Computed values

Bi₂Te₂Se, two-dimensional (2D) nanosheet
functional: LDA
ionization potential: 5.6 eV

CoAu₃AgCd₃ (space group No. 99)
functional: PET-OMat-S (machine-learned potential)
lowest Γ-point phonon frequency excluding acoustic modes (imaginary reported as negative): 59.70 cm^-1

B2 TiCu (space group Pm-3m), started as P4/mmm
functional: MACE-MPA-0 (machine-learned potential)
energy relative to the CuPt-type phase: -135.8 meV/atom

T′-phase praseodymium cuprate, pressure: 5 GPa
functional: PBE
magnetization M: 0.5 Bohr magnetons per atom

Cd2AsBr (space group R-3m)
functional: PBE
average volume per atom: 26 Å³/atom

Sc₅NiSb₃ (space group No. 193)
functional: MACE-MPA-0 (machine-learned potential)
incompressibility: 69 GPa

Hf₅Ni₉Si₄P₃ (space group No. 174)
functional: PBE
magnetization M: 0.0 Bohr magnetons per atom

germanium oxide (space group No. 152), pressure: 6 GPa
functional: rigid-ion Morse (force field)
ΔH relative to P6222: -81.63 meV/atom

zinc-blende cadmium telluride, +1.5% equibiaxial strain in (001), other strain components zero
functional: PBEsol
strain energy: 4.141 meV/atom
mean in-plane stress (negative in compression): 1.247 GPa

NiCu (space group No. 221)
functional: PBE
mean Fermi velocity ⟨vF⟩: 2.165 10⁵ m/s
largest atomic spin magnetic moment: 0.145 μB

Mg₂AsI (space group No. 156), -2.25% (10-10) biaxial strain
functional: PET-OMat-S (machine-learned potential)
average volume per atom: 26 Å³/atom

MgZn7O8 (space group Pm), -1.5% uniaxial strain along [001]
functional: PBEsol
me*: 0.16 m_e

α-Si3N4 (space group P31c)
functional: PBE+D3
calculated lowest direct bandgap: 4.677 eV
expt.: optical gap = 5.6 eV (powder, diffuse reflectance edge)

SnMgO₂ (space group No. 99)
functional: optB88-vdW
average volume per atom: 18 Å³/atom

ordered FeAs₀.₅Sb₀.₅ (space group No. 38)
functional: PBE
average DOS within approximately ±0.4 eV of the Fermi level: 0.941 states/eV per atom
degree of spin polarisation around EF: -38.40 %
largest atomic spin magnetic moment: 1.217 μB

MgCu2Zn3O6 (space group R3)
functional: PBE
magnetization M: 0.2 Bohr magnetons per atom

TiMoCoAl₅ (space group No. 123), uniaxial strain ε = +1% along [100]
functional: SevenNet-l3i5 (machine-learned potential)
average volume per atom: 15 Å³/atom

In2Al3NP4 (space group Cm), +2% biaxial strain in the (010) plane
functional: PBEsol
strain energy: 8.704 meV/atom
mean in-plane stress (negative in compression): 3.515 GPa

Pb4SSeTe2 (space group P2/m)
functional: PBE
cell parameter a: 7.764 Å
lattice parameter b: 4.482 Å
cell parameter along the c axis: 7.765 Å
volumetric mass density: 7.793 g/cc
mean NN distance: 3.115 Å
β angle of the conventional unit cell: 109.5 deg

Ni₅Au₂ (space group No. 12), -2% (001) biaxial strain
functional: PBE
average DOS within approximately ±0.2 eV of the Fermi level: 1.639 states/eV per atom
degree of spin polarisation around EF: -76.63 %
largest atomic spin magnetic moment: 0.545 μB
strain energy: 6.588 meV/atom
mean in-plane stress (negative in compression): -4.165 GPa

CrPI (space group No. 187), lattice fixed to that of MoPI
functional: PBE
magnetization M: 0.9 Bohr magnetons per atom

ordered In₀.₅Al₀.₅N (space group No. 160)
functional: PBEsol
average volume per atom: 13 Å³/atom

Re3MoO12 (space group Im-3m)
functional: LDA
ΔEf: -2.0 eV atom⁻¹

CeMg2Si2-type BaPd₂As₂
functional: PW91
average DOS within approximately ±0.2 eV of the Fermi level: 0.387 states/eV per atom